Simulation summary

Q: What does DFT-r2SCAN give for ordered PbS$_{0.5}$Se$_{0.25}$Te$_{0.25}$ in Pmm2?
A: The m$_e$* is 0.29 m_0.

Task: estimate the MACE-MPA-0 (machine-learned potential) result for CuPt-ordered In$_{0.5}$Ga$_{0.5}$Sb in R3m.
Answer: lowest q = 0 optical phonon frequency ν$_{opt}$ (minus sign if imaginary) 41.21 cm^-1

Task: estimate the Stillinger-Weber (force field) result for Cd4Se3Te in P3m1.
Answer: bulk modulus K 50 GPa

Q: What does DFT-PBE give for CuH (copper(I) hydride) in P6$_3$mc?
A: The cell volume per atom is 8 Å^3/atom.
Experiment gives it a volume of 8.36 Å³/atom (diffraction).

Task: estimate the PBE+U result for VInCsO4 in Imm2, No. 44.
Answer: heat of formation -2.1 eV atom⁻¹

Q: What does MACE-MPA-0 (machine-learned potential) give for GaInCdO$_4$ in Imma?
A: The cell volume per atom is 13 Å^3/atom.

Q: What does DFT-PBEsol give for černýite (CCdTS)?
A: The lowest q = 0 optical phonon frequency ν$_{opt}$ (minus sign if imaginary) is 59.83 cm^-1.

Q: What does DFT-PBE give for TiLu$_2$MgO$_6$ in P4/mmm?
A: The m$_e$* is 0.55 m_0.

Q: What does SevenNet-0 (machine-learned potential) give for AuMgPt4 in P-6?
A: The Hill-averaged shear modulus G$_H$ is 34.17 GPa, the Hill Young's modulus E$_H$ is 96.47 GPa, the elastic modulus C$_{11}$ is 230.9 GPa, the elastic modulus C$_{12}$ is 158.1 GPa, the elastic modulus C$_{13}$ is 153.9 GPa and the elastic modulus C$_{33}$ is 243.5 GPa.

Q: What does SevenNet-0+D3(BJ) (machine-learned potential) give for ordered Al$_2$Sn$_{0.5}$Si$_{0.5}$O$_5$ in Amm2 (remark: without LO-TO splitting)?
A: The highest optical phonon frequency at Γ is 907 cm^-1.

Q: What does DFT-PBE give for ScAlSi2O7 in C2 (-1.5% biaxial strain in the (100) plane)?
A: The lattice parameter a is 6.415 Å, the b-axis length is 8.103 Å, the c is 4.565 Å, the density ρ is 3.433 g/cm3, the avg. NN distance r$_{NN}$ is 1.698 Å and the shortest Al nearest-neighbour distance is 1.903 Å.

Q: What does DFT-PBEsol give for cubic NdNi3C in Pm-3m (under 6 GPa pressure)?
A: The magnetic moment per atom is 0.5 μB/atom.

Q: What does DFT-PBE give for ordered Hf$_{0.25}$Ti$_{0.75}$O$_2$ in Pm (+1% biaxial strain parallel to (001))?
A: The hole eff. mass (directional harmonic avg.) is 3.043 m_0.

Task: estimate the rev-vdW-DF2 result for Ti2NBr in Pmm2.
Answer: electronic density of states near the Fermi level (within about 0.2 eV) 0.581 states/eV per atom and ⟨v$_F$⟩ 2.214 10⁵ m/s

Task: estimate the PET-OMAD-S (machine-learned potential) result for PbNa$_2$PBr in Cmmm (remark: without LO-TO splitting).
Answer: highest optical phonon frequency at Γ 228 cm^-1

Q: What does GFN1-xTB (tight binding) give for B6N5P in P-6m2 (at 8 GPa) (remark: doubtful: it relaxed to a cell whose proportions differ from the given one's by over 8%)?
A: The cell volume per atom is 9 Å^3/atom.

Q: What does PBE+D3(BJ) give for SbB$_5$N$_6$ in R32?
A: The cell volume per atom is 10 Å^3/atom.

Q: What does rVV10 give for B$_2$NP in C2/m?
A: The lattice parameter a is 14.85 Å, the b-axis length is 2.842 Å, the c is 5.058 Å, the density ρ is 2.172 g/cm3, the avg. NN distance r$_{NN}$ is 1.566 Å and the lattice angle β of the conventional cell is 107.4 deg.

Q: What does DFT-PBEsol give for Ni$_3$CoTi$_4$Si$_4$ in Pm (remark: doubtful: it includes the strain energy of another functional's geometry)?
A: The heat of formation is -0.9 eV atom⁻¹.

Q: What does DFT-PBE give for NiCo$_2$Fe$_2$ in R3m (-4.5% biaxial strain parallel to (0001))?
A: The cell volume per atom is 11 Å^3/atom.

Q: What does rev-vdW-DF2 give for NbFeS$_4$ in Pm?
A: The electronic density of states near the Fermi level (within about 0.4 eV) is 0.492 states/eV per atom.

Task: estimate the HSE06@PBE result for AgRbGeF$_6$ in P3m1 (uniaxial ε_[0001] = +1.6%, ε$_⊥$ = 0).
Answer: calculated VBM–CBM gap 5.0 eV

Task: estimate the DFT (LDA) result for MoSeTe in P$\bar{6}$m2 (remark: doubtful: it includes the strain energy of another functional's geometry).
Answer: heat of formation -0.5 eV atom⁻¹

Q: What does DFT-PBEsol give for ordered AlP$_{0.4}$As$_{0.6}$ in R3m?
A: The m$_e$* is 0.31 m_0.